Task: estimate the r2SCAN+U result for KNiVO4 [R-3].
Answer: mean atomic volume 14.9 Å³/atom

Task: estimate the r2SCAN+rVV10 result for Rb4AsCl3 [P21].
Answer: G-modulus 8 GPa and tensile modulus 21 GPa

Task: estimate the r2SCAN+rVV10 result for Na2InGaGe4N8 [P-4].
Answer: G-modulus 73 GPa and tensile modulus 191 GPa

Q: What does HSE give for NiAs2O6 [P-31m]?
A: The net spin moment is 0.00 μB/atom.

Task: estimate the HSE result for Ca2InTaO6 [P21/c].
Answer: calculated smallest direct gap 5.90 eV, calculated band gap with SOC 5.64 eV, ρ 6.28 g/cm³ and E_hull (compound itself excluded from the hull) -8 meV/atom

Q: What does r2SCAN+rVV10 give for K4NaInS4 [I222]?
A: The G-modulus is 10 GPa and the tensile modulus is 25 GPa.

Q: What does r²SCAN give for a dilute W solute in Hf15WC16 [Im-3m]?
A: The solution energy E_sol of the solute is -0.14 eV, the dopant solution energy at the solubility limit is 0.22 eV, the volume change per dopant atom is -6.0 Å^3 and the binding energy of the impurity-vacancy pair is 0.32 eV.

Q: What does r2SCAN+U+rVV10 give for LiCa2Mg12Ni4AlO20 [P-1]?
A: The mean atomic volume is 9.5 Å³/atom.

Q: What does r²SCAN give for Y2CoGe4 [Amm2]?
A: The mean atomic volume is 19.2 Å³/atom.

Q: What does r²SCAN give for a (0001)-oriented apatite-type Ba5V3O12F surface?
A: The valence band maximum below the vacuum level is 5.57 eV.

Task: estimate the r2SCAN+rVV10 result for SrGa2Te4 [Cccm].
Answer: net spin moment 0.00 μB/atom

In the lab, MgTiO3 (R-3) shows a volume of 10.25 Å³/atom (diffraction).
Q: What does HSE06+D3 give for geikielite (magnesium titanate)?
A: The mean atomic volume is 9.9 Å³/atom.

Q: What does r²SCAN give for a (2 1 0)-oriented antiperovskite Co3ZnN surface?
A: The surface energy per unit area is 1.85 J m⁻².

Q: What does r2SCAN+rVV10 give for Pd2GaAlOs4As4Te6 [P-1]?
A: The calculated band gap is 0.47 eV.

Task: estimate the r²SCAN result for Hf2Ru5Ga2 [Cmcm].
Answer: ρ 12.32 g/cm³, E_hull (compound itself excluded from the hull) 69 meV/atom, E_coh 6.06 eV per atom and total density of states (TDOS) at EF 0.56 per eV per atom

Task: estimate the r²SCAN result for Li4ScHf2N5 [P21/m].
Answer: bulk modulus B 153 GPa